Compound  Space group  Case  Theory  Result  experimental value
MoIrSi(2 1 0) surface  Pnma  -  DFT-r2SCAN  E_vac − EF 4.85 eV  -
Sr3Pd4As4  Pmmm  -  DFT-r2SCAN  bulk modulus B 81 GPa  -
Tl  P63/mmc  no spin  DFT-r2SCAN  ΔEf 0.00 eV/atom  -
Fe₃Ir₈  C2/m  -  r2SCAN+rVV10  magnetic moment 0.29 μB/atom  -
(ClOF₂)(AsF₆)  Pna2₁  -  r2SCAN+rVV10  mean atomic volume 13.2 A^3/atom  volume = 14.09 Å³/atom (100 K, diffraction)
B2 TiAl  -  -  DFT-r2SCAN  mean atomic volume 15.9 A^3/atom  -
Mg₂Ga₂Se₅  P3̄m1  -  the RPA on the volume (on r2SCAN's orbitals)  RPA atomic volume 23.27 A^3/atom  -
NiRhAs  P4/nmm  -  DFT-r2SCAN  magnetic moment 0.00 μB/atom  -
Zr₃SiO₈  I4̄2m  -  DFT-r2SCAN  density 5.53 g/cm³; energy relative to competing phases 47 meV/atom; cohesive energy (E_coh) 7.24 eV/atom  -
NbMn₂B₄  Immm  -  DFT-r2SCAN  magnetic moment 0.67 μB/atom  -
MgTiF6  R-3  -  SCAN  calculated direct gap Eg^dir 5.40 eV  -
β-LiAsSe₂  -  -  r2SCAN+rVV10  mean atomic volume 21.9 A^3/atom  volume = 21.74 Å³/atom (100 K, diffraction)
α-Al₄SiC₄  -  -  DFT-r2SCAN  bulk modulus B 180 GPa  bulk modulus = 182 GPa (powder, 295 K, energy-dispersive synchrotron X-ray diffraction to 6 GPa)
Te  I422  -  r2SCAN+rVV10  density 4.11 g/cm³; energy relative to competing phases 190 meV/atom; cohesive energy (E_coh) 2.32 eV/atom  Te (P3121): cohesive energy = 197 kJ/mol (atomisation energy); Te (hexagonal-rhombohedral, metallic, P3121): density = 6.24 g/cm³
Rh₂CoSn  I4/mmm  -  DFT-r2SCAN  density 10.83 g/cm³; energy relative to competing phases 15 meV/atom; cohesive energy (E_coh) 4.98 eV/atom; electronic density of states at the Fermi level N(EF) 0.35 per eV per atom  -
Zn₂SnS₄  I4̄2m  -  r2SCAN+rVV10  shear modulus 26 GPa; modulus of elasticity in tension 64 GPa  -
Co₃GeSe₅  P2/m  -  DFT-r2SCAN  density 7.13 g/cm³; energy relative to competing phases 26 meV/atom; cohesive energy (E_coh) 3.71 eV/atom; electronic density of states at the Fermi level N(EF) 0.26 per eV per atom  -
KIO4  I41/a  -  DFT-r2SCAN  ΔEf -0.76 eV/atom  formation enthalpy = -467.2 kJ/mol (298 K)
CuMnGaSe₃  I4̄2d  -  r2SCAN+rVV10  bulk modulus B 66 GPa  -
Ti8O13  R-3  -  r2SCAN+U  mean atomic volume 12.1 A^3/atom  -
SrZn₂N₂  P3̄m1  -  AFQMC on cohesion (against r2SCAN)  auxiliary-field quantum Monte Carlo correction to the cohesive energy -0.03 eV/atom  -
Heusler Co2FeGe  Fm-3m  -  PBEsol+DMFT at 600 K with a fixed double counting  magnetic-ion character at the poorer band edge in DMFT, set to 0 if gapless or if a wide band determines the gap 0.00 %; DMFT lasting moment m averaged over the Fe sites 2.57 μB  -
NaCr₂S₄(1 1 2̄) surface  P2/m  -  DFT-r2SCAN  surface formation energy 0.40 J/m²  -
Fe2CoAl4  I4/mmm  -  DFT-r2SCAN  mean atomic volume 11.9 A^3/atom  -